Computed values

Crystal & Space group & System & expt. & Functional & Remark & Result \\
\hline
C2 Cs2 Pd1 & P-3m1 & - & volume = 29.02 Å³/atom (diffraction) & MACE-MPA-0 (machine-learned potential) & - & average volume per atom 30 Å3/atom \\
rhombohedral BN & - & 2D slab, 2 layers & - & r2SCAN+rVV10 & doubtful & valence band maximum below the vacuum level 6.1 eV \\
Mg2SnSiN4 & I-4 & neutral Si vacancy, 40-atom cell, from the pure elements & - & MACE-MPA-0 (machine-learned potential) & - & E_form 11.3 eV \\
NbSeTe & P63mc & sheet, 1 layer & - & rev-vdW-DF2 & - & average distance from each atom to its closest neighbor 2.672 Å; thickness between the outermost atoms 3.511 Å; cell parameter a 3.564 Å \\